Calculated properties

compound & space group & case & theory & remark & result & lab value \\
\hline
niobium tin carbide MAX phase & - & - & r²SCAN & - & average DOS within approximately ±0.2 eV of the Fermi level 0.416 states/eV per atom & - \\
AlSiSb & #164 & - & LDA & - & average DOS within approximately ±0.2 eV of the Fermi level 0.046 states/eV per atom & - \\
Cu5Sn4 & I4/mmm & - & LDA & - & average DOS within approximately ±0.2 eV of the Fermi level 0.375 states/eV per atom & - \\
CoGaAl & #131 & - & HSE & - & average DOS within approximately ±0.2 eV of the Fermi level 0.317 states/eV per atom & - \\
Pt3Ag7 & #12 & (001) plane strained biaxially by -0.75% & GGA-PBEsol & - & average DOS within approximately ±0.2 eV of the Fermi level 0.391 states/eV per atom; elastic strain energy 1.133 meV per atom; average in-plane stress (σxx + σyy)/2 (tensile > 0) -1.585 GPa & - \\
PbZn4Se5 & #139 & - & GAM & - & average DOS within approximately ±0.2 eV of the Fermi level 0.145 states/eV per atom & - \\
V3B4 & Immm & +3% shear strain between [001] and [010] & AM05 & - & average DOS within approximately ±0.2 eV of the Fermi level 0.410 states/eV per atom & - \\
Pd3Au2Ga2 & #12 & uniaxial [001] strain of -2% & vdW-DF2 & doubtful: the cells may differ in a second way, such as a distortion that only some of them made, so their differences needn't come from the stated change & average DOS within approximately ±0.2 eV of the Fermi level 0.345 states/eV per atom & - \\
CdHfNbC & #10 & - & HSE & - & average DOS within approximately ±0.2 eV of the Fermi level 0.347 states/eV per atom; Voigt–Reuss–Hill shear modulus 85.22 GPa; E_Hill 211.5 GPa; Poisson's ratio from the Hill-averaged bulk and shear moduli 0.241; polycrystalline longitudinal sound velocity 5.024 km/s; polycrystalline shear wave velocity 2.935 km/s & - \\
CaMg2Ge2 & #139 & - & GGA-PBEsol & - & average DOS within approximately ±0.2 eV of the Fermi level 0.363 states/eV per atom; Voigt–Reuss–Hill shear modulus 20.47 GPa; E_Hill 54.27 GPa; elastic tensor component C11 93.81 GPa; elastic tensor component C12 21.28 GPa; elastic tensor component C13 33.54 GPa & - \\
Zr6CuTe2 & #189 & - & HSE & - & average DOS within approximately ±0.2 eV of the Fermi level 0.376 states/eV per atom & - \\
Ta3As4 & I4/mmm & - & MS-B86bl & - & average DOS within approximately ±0.2 eV of the Fermi level 0.355 states/eV per atom & - \\
Ti2IrAl5 & C2/m & - & LAK & - & average DOS within approximately ±0.2 eV of the Fermi level 0.455 states/eV per atom & - \\
Ta4V3 & #191 & - & vdW-DF-cx & - & average DOS within approximately ±0.2 eV of the Fermi level 1.079 states/eV per atom & - \\
Sr2Rh4CuSb3 & P-4m2 & - & GGA-PBEsol & - & average DOS within approximately ±0.2 eV of the Fermi level 0.643 states/eV per atom & - \\
NbCo3NiAg & #160 & pressurized to 4 GPa & HSE & - & average DOS within approximately ±0.2 eV of the Fermi level 0.433 states/eV per atom; spin polarization near EF -32.83 %; largest on-site spin moment 2.037 μB & - \\
B5N2P2Sb & R3m & - & GGA-PBEsol & doubtful & average DOS within approximately ±0.2 eV of the Fermi level 0.138 states/eV per atom & - \\
Ca2Au2Cu3 & C2/m & -2.4% uniaxial strain along [001] & GGA-PBEsol & - & average DOS within approximately ±0.2 eV of the Fermi level 0.325 states/eV per atom; elastic strain energy 2.468 meV per atom; stress along the uniaxial loading direction (positive for tension) -1.735 GPa & - \\
CoPt & #123 & using the RuPt cell parameters & GGA-PBEsol & - & average DOS within approximately ±0.2 eV of the Fermi level 1.192 states/eV per atom; mean Fermi velocity ⟨vF⟩ 3.640 10⁵ m/s; spin polarization near EF -66.45 %; largest on-site spin moment 1.962 μB & CoPt (P4/mmm): ordered moment = 1.7 μB (for Co, on a powder) \\
PtPdGeSi & #6 & uniaxial [001] strain of +2% & LDA & - & average DOS within approximately ±0.2 eV of the Fermi level 0.281 states/eV per atom & - \\
Cu7Pb & #225 & - & r²SCAN+SOC & - & average DOS within approximately ±0.2 eV of the Fermi level 0.280 states/eV per atom & - \\
La4Sn2O & #139 & - & GGA-PBEsol & doubtful: the average over energy may be far from the value at the Fermi level itself, and can even change the other way & average DOS within approximately ±0.2 eV of the Fermi level 1.138 states/eV per atom & - \\
BF2 & #225 & - & LDA & - & average DOS within approximately ±0.2 eV of the Fermi level 0.728 states/eV per atom; mean Fermi velocity ⟨vF⟩ 2.006 10⁵ m/s & - \\
MnRuZn4 & #71 & - & GGA-PBEsol & not the ground state & average DOS within approximately ±0.2 eV of the Fermi level 0.363 states/eV per atom; spin polarization near EF -8.67 %; Voigt–Reuss–Hill shear modulus 76.96 GPa; E_Hill 196.3 GPa; largest on-site spin moment 3.507 μB; Poisson's ratio from the Hill-averaged bulk and shear moduli 0.276 & - \\